Simulation summary

According to DFT (r2SCAN), ZnCd2Be2Te5 [R3m] has a mean electron mass of 0.14 m_e.
According to DFT (r2SCAN), CuIn [P63/mmc] (-3% uniaxial strain along [1-100]) (remark: doubtful: the k-mesh, or the interpolation on it, may be too coarse) has a lattice constant c of 4.938 Å and a shortest distance from Cu to its first shell of neighbours of 2.469 Å.
At the DFT (r2SCAN) level, AlTi3Zr2 [R-3m] shows a calculated band gap of 0.00 eV.
At the DFT-PBEsol level, NbRuFe4 [F-43m] shows a density of states within about 0.2 eV of the Fermi level of 1.312 states/eV per atom, a spin polarisation near the Fermi level of -3.14 %, a shear modulus (Hill average) of 122.5 GPa, a Young's modulus (Hill average) of 312.1 GPa, an elastic constant C11 of 362.1 GPa and an elastic constant C12 of 163.8 GPa.
At the hybrid DFT (HSE06) level, Hg3BeS4 [I-42m] (remark: without LO-TO splitting) shows a top optical phonon of 494 cm-1.
According to hybrid DFT (HSE06), InAlP2 [P3m1] has a calculated band gap of 2.19 eV. In experiments on Al0.5In0.5P (alloy, F-43m), the smallest direct gap is 2.61 eV (film, 6e+17 carriers per cm³, p-type cladding layer in laser structure, photoreflectance).
According to DFT (LDA), MoMn3 [Immm] (remark: doubtful) has a density of states within about 0.2 eV of the Fermi level of 1.785 states/eV per atom, a mean Fermi velocity of 1.637 10⁵ m/s, a spin polarisation near the Fermi level of 45.55 % and a largest spin moment on one atom of 1.664 μB.
According to DFT-PBEsol, BiScS3 [R3c] (uniaxially strained by -1.6% along [1-100]) has a volume of 23.2 Å³/atom.
According to BLYP, Sn3HfS8 [R-3m] has a volume of 26.7 Å³/atom.
At the DFT-PBEsol level, SnLiP [P63mc] shows an energy of formation of -0.17 eV/atom.
According to HSE06+D3(BJ), NbBTe [R-3m] has a bulk modulus of 110 GPa.
According to r2SCAN-L, K3O4F [I4/mmm] has a calculated band gap of 0.00 eV.
According to r2SCAN+rVV10, HgMn3STe3 [Amm2] (remark: not the ground state) has a calculated band gap of 0.00 eV.
According to DFT (r2SCAN), Ba4AsP11 [P1] has a volume of 25.8 Å³/atom.
At the hybrid DFT (HSE06) level, CaSr4Te5 [I4/mmm] shows a lattice constant a of 4.697 Å, a lattice constant c of 33.14 Å, a density of 4.672 g/cm³ and a mean distance to the nearest neighbour of 3.279 Å.
According to DFT-PBEsol, Cd2MgS2Te [P3m1] (biaxially strained by +1.5% in the (0001) plane) has a lowest optical phonon at the zone centre (negative if imaginary) of 29.35 cm⁻¹.
According to WC, Al5Cu4Ru [P4/m] has a calculated band gap of 0.00 eV.
At the MACE-MPA-0 (machine-learned potential) level, Ga4BAs5 [R3m] (uniaxially strained by -0.5% along [11-20]) shows a volume of 21.7 Å³/atom.
At the hybrid DFT (HSE06) level, NiScC2 [P4/nmm] shows a calculated band gap of 0.00 eV.
According to DFT (r2SCAN), MgNaRbSe2 [I-4m2] (fixed RbNaCdSe2 cell) has a calculated band gap of 2.57 eV.
At the HISS level, CdRbClBr2 [P21/m] (biaxially strained by +1.5% in the (001) plane, cell otherwise fixed) shows a calculated smallest direct gap of 4.825 eV.
According to DD-r2SCANH, Ca2In3GaTe8 [Pm] has a calculated smallest direct gap of 1.896 eV.
According to DFT-PBEsol, cooperite (platinum(II) sulfide) has a bulk modulus of 149 GPa.
According to DFT (r2SCAN), Al2GaN3 [Imm2] (biaxially strained by -2% in the (001) plane) has a lowest optical phonon at the zone centre (negative if imaginary) of 217.5 cm⁻¹, a mean lattice thermal conductivity at 300 K of 131.1 W/(m K) and a mean lattice thermal conductivity at 300 K with a single isotope of each element of 138.3 W/(m K).
At the PET-OMAD-S (machine-learned potential) level, TiNi [P21/m] (uniaxially strained by -1% along [100]) shows a volume of 13.2 Å³/atom. In experiments on unstrained TiNi (P21/m), the volume is 13.73 Å³/atom (diffraction).
According to hybrid DFT (HSE06), ScYF6 [Fm-3m] (fixed YGaF6 cell) has a calculated band gap of 9.80 eV.
At the DFT-PBEsol level, wurtzite magnesium selenide [P63mc] (biaxially strained by +3.6% in the (11-20) plane) shows a lowest optical phonon at the zone centre (negative if imaginary) of 53.76 cm⁻¹, a mean lattice thermal conductivity at 300 K of 17.85 W/(m K), a lattice thermal conductivity across the c axis at 300 K of 17.37 W/(m K), a lattice thermal conductivity along the c axis at 300 K of 18.81 W/(m K) and a mean lattice thermal conductivity at 300 K with a single isotope of each element of 19.22 W/(m K).
At the SCAN level, monteponite (cadmium oxide) shows a density of states within about 0.2 eV of the Fermi level of 0.060 states/eV per atom.
According to DFT (LDA), Al2V3HfC2 [P3m1] has a density of states within about 0.2 eV of the Fermi level of 0.516 states/eV per atom.
According to DFT (r2SCAN), zinc metatitanate [P-1] has a lattice constant a of 5.459 Å, a lattice constant b of 5.493 Å, a lattice constant c of 5.725 Å, a density of 3.795 g/cm³, a mean distance to the nearest neighbour of 1.846 Å and a shortest distance from O to its first shell of neighbours of 1.762 Å. Experiment gives ZnTiO3 (R-3) a density of 5.16 g/cm³.
At the hybrid DFT (HSE06) level, VCu2AuSe4 [P-42m] shows a calculated band gap of 1.41 eV.
According to PET-OMAD-S (machine-learned potential), Zn7MgS6Se2 [P3m1] has a bulk modulus of 70 GPa.